## Pt2Cu2Al intermetallic (No. 166)
GGA-PBEsol results
volume: 14 Å³/atom

## bismuthinite (Bi2S3) (Pnma)
r2SCAN+D3(BJ) results
lattice constant a: 11.35 Å
lattice constant b: 3.982 Å
lattice constant c: 11.07 Å
density: 6.829 g/cm³
mean distance to the nearest neighbour: 2.654 Å
experiment: a = 11.354, b = 3.991, c = 11.188 Å (diffraction, on the paper's own axes), density 6.78 g/cm³ (orthorhombic, 298 K)

## Ag8Ga intermetallic (No. 139)
HSEsol results
volume: 17 Å³/atom

## zirconium chromium antimonide Zr6CrSb2 (No. 189), -0.5% axial strain in the [1-100] direction
HISS results
volume: 21 Å³/atom